First-principles data

Compound, Space group, Case, Method, Remark, Result, measured
YCo2In (001), "Pmma, No. 51", 21.2-Å-thick slab, HSE06 hybrid DFT, -, average DOS within approximately ±0.2 eV of the Fermi level 0.271 states/eV per atom; spin polarization P close to the Fermi level 27.77 %; highest spin magnetic moment among all atomic sites 2.127 Bohr magnetons, -
MgCuAs, "P3m1, No. 156", -, DFT-LDA, -, average DOS within approximately ±0.2 eV of the Fermi level 0.115 states/eV per atom, -
TaMoSi (10-10), "P-62m, No. 189", 11.9-Å-thick slab, DFT (PBEsol), -, average DOS within approximately ±0.2 eV of the Fermi level 0.546 states/eV per atom, -
CuInGa3, P21/m, "(100) surface, 11.9 Å film", DFT (PBEsol), -, average DOS within approximately ±0.2 eV of the Fermi level 0.357 states/eV per atom, -
YRe4Si2, P42/mnm, "(001) surface, 10.3 Å film", r2SCAN meta-GGA, -, average DOS within approximately ±0.2 eV of the Fermi level 0.479 states/eV per atom, -
Heusler MnRu2Sn, -, -, r2SCAN+rVV10, not the ground state, average DOS within approximately ±0.2 eV of the Fermi level 0.773 states/eV per atom; average band velocity magnitude at EF 3.106 10⁵ m/s; spin polarization P close to the Fermi level 84.40 %; highest spin magnetic moment among all atomic sites 3.575 Bohr magnetons, "ordered moment 3.4 μB (for Mn, 15 K, neutron powder diffraction)"
PtAgBi6 (11-20), "R-3, No. 148", 10.5-Å-thick slab, DFT (PBEsol), -, average DOS within approximately ±0.2 eV of the Fermi level 0.488 states/eV per atom, -
Hf3ZrC2N2 (11-20), "R3m, No. 160", 4.8-Å-thick slab, r2SCAN meta-GGA, -, average DOS within approximately ±0.2 eV of the Fermi level 0.312 states/eV per atom, -
SrAg2Zn (11-20), "R3m, No. 160", 9.1-Å-thick slab, DFT-LDA, -, average DOS within approximately ±0.2 eV of the Fermi level 0.380 states/eV per atom, -
ScHfN2, "R-3m, No. 166", -, HSE06 hybrid DFT, -, average DOS within approximately ±0.2 eV of the Fermi level 0.191 states/eV per atom; average band velocity magnitude at EF 10.03 10⁵ m/s, -
ZrNb2N (100), "P4/nmm, No. 129", 9.8-Å-thick slab, HSE06 hybrid DFT, -, average DOS within approximately ±0.2 eV of the Fermi level 0.546 states/eV per atom, -
MnPtCuAl, F-43m, -, vdW-DF-cx, -, average DOS within approximately ±0.2 eV of the Fermi level 0.483 states/eV per atom; average band velocity magnitude at EF 5.504 10⁵ m/s; spin polarization P close to the Fermi level -27.23 %; highest spin magnetic moment among all atomic sites 3.371 Bohr magnetons, -
Zr3FeCu (110), "C2/m, No. 12", 9.1-Å-thick slab, r2SCAN meta-GGA, -, average DOS within approximately ±0.2 eV of the Fermi level 0.944 states/eV per atom, -
RuFeIrSi (110), "F-43m, No. 216", 6.2-Å-thick slab, r2SCAN+rVV10, -, average DOS within approximately ±0.2 eV of the Fermi level 0.554 states/eV per atom; spin polarization P close to the Fermi level 14.36 %; highest spin magnetic moment among all atomic sites 3.427 Bohr magnetons, -
Rh5Zn, "P4/mmm, No. 123", -, r2SCAN meta-GGA, -, average DOS within approximately ±0.2 eV of the Fermi level 1.211 states/eV per atom, -
PdGeBi, "C2/m, No. 12", -, DFT-LDA, -, average DOS within approximately ±0.2 eV of the Fermi level 0.364 states/eV per atom, -
tantalum monoxide (110), "Pm-3m, No. 221", 9.9-Å-thick slab, r2SCAN meta-GGA, -, average DOS within approximately ±0.2 eV of the Fermi level 0.493 states/eV per atom, -
NiAgCu2, I4/mmm, "(100) surface, 3.7 Å film", TM, -, average DOS within approximately ±0.2 eV of the Fermi level 0.564 states/eV per atom, -
Ba2TiMnSe6, "P-3m1, No. 164", -, DFT (PBEsol), not the ground state, average DOS within approximately ±0.2 eV of the Fermi level 0.344 states/eV per atom; spin polarization P close to the Fermi level -7.12 %; elastic stiffness c11 72.58 GPa; elastic stiffness c12 35.43 GPa; elastic stiffness c13 23.62 GPa; elastic stiffness c33 88.41 GPa, -
ScIr2Ga4 (0001), "R-3m, No. 166", 13.8-Å-thick slab, TASK, -, average DOS within approximately ±0.2 eV of the Fermi level 0.448 states/eV per atom, -
Ti3Zn2O, -, "(001)-oriented slab, slab thickness of about 8 Å, surface indexed in the ordered cell", HSE06 hybrid DFT, -, average DOS within approximately ±0.2 eV of the Fermi level 0.434 states/eV per atom, -
NbW2Mo (110), "Fm-3m, No. 225", 9.0-Å-thick slab, SOGGA, doubtful, average DOS within approximately ±0.2 eV of the Fermi level 0.715 states/eV per atom, -
MoIr4Cu3Al4 (100), "C2, No. 5", 4.1-Å-thick slab, r2SCAN meta-GGA, -, average DOS within approximately ±0.2 eV of the Fermi level 0.695 states/eV per atom, -
MnFe8, "I4/mmm, No. 139", -, SOGGA, -, average DOS within approximately ±0.2 eV of the Fermi level 1.026 states/eV per atom; spin polarization P close to the Fermi level 46.50 %; highest spin magnetic moment among all atomic sites 2.084 Bohr magnetons, -
Zr2Ir6B, "Fm-3m, No. 225", -, DFT (PBEsol), -, average DOS within approximately ±0.2 eV of the Fermi level 0.384 states/eV per atom, -
Al2VO5 (001), "Cmcm, No. 63", 14.3-Å-thick slab, r2SCAN-L, -, average DOS within approximately ±0.2 eV of the Fermi level 0.122 states/eV per atom; spin polarization P close to the Fermi level 100 %; highest spin magnetic moment among all atomic sites 1.047 Bohr magnetons, -
YFeIrSi2 (100), "I-4m2, No. 119", 4.0-Å-thick slab, r2SCAN+SOC, -, average DOS within approximately ±0.2 eV of the Fermi level 0.568 states/eV per atom; highest spin magnetic moment among all atomic sites 2.845 Bohr magnetons; maximum on-site orbital magnetic moment (absolute value) 0.066 Bohr magnetons, -
HfRhCuAl (110), "F-43m, No. 216", 8.8-Å-thick slab, r2SCAN meta-GGA, -, average DOS within approximately ±0.2 eV of the Fermi level 0.524 states/eV per atom, -
SmTlSe2, "R-3m, No. 166", -, r2SCAN meta-GGA, -, average DOS within approximately ±0.2 eV of the Fermi level 1.355 states/eV per atom; average band velocity magnitude at EF 0.757 10⁵ m/s; spin polarization P close to the Fermi level 87.35 %; highest spin magnetic moment among all atomic sites 5.102 Bohr magnetons, -
YZn2Ga2, I4/mmm, "(100) surface, 10.1 Å film", r2SCAN+D3(BJ)-ATM, doubtful, average DOS within approximately ±0.2 eV of the Fermi level 0.488 states/eV per atom, -
PdCu8, -, "(100)-oriented slab, approximately 12 Å thick, {110} in cubic notation, with gold replacing the outermost copper", r2SCAN meta-GGA, -, average DOS within approximately ±0.2 eV of the Fermi level 0.262 states/eV per atom, -
MoP2, Cmc21, -, r2SCAN+rVV10, -, average DOS within approximately ±0.2 eV of the Fermi level 0.157 states/eV per atom, -